DFT results

[PBEsol] hexagonal AlNiPdHf (space group P-6m2): volume = 15 Å³ per atom
[PBEsol] monoclinic CuNi3Co4 (space group P2/m), ε_[010] = -2%, uniaxial: volume = 10 Å³ per atom
[PBEsol] orthorhombic tridymite (SiO2) (space group C2221): volume = 15 Å³ per atom [lab value: volume 15.08 Å³/atom (diffraction)]
[PBEsol] TiNb3Pd12 (space group P-3m1): volume = 15 Å³ per atom
[PBEsol] CrCo3 (space group Pmmm): volume = 10 Å³ per atom
[rev-vdW-DF2] trigonal In4SnSe7 (space group P-3m1): volume = 26 Å³ per atom
[PET-OMAD-S (machine-learned potential)] antipolar orthorhombic HfO2: volume = 11 Å³ per atom [lab value: volume 11.04 Å³/atom (diffraction)]
[rev-vdW-DF2] trigonal WTaS2Te2 (space group P3m1), ε_biax = -2.4% in the (0001) plane: volume = 21 Å³ per atom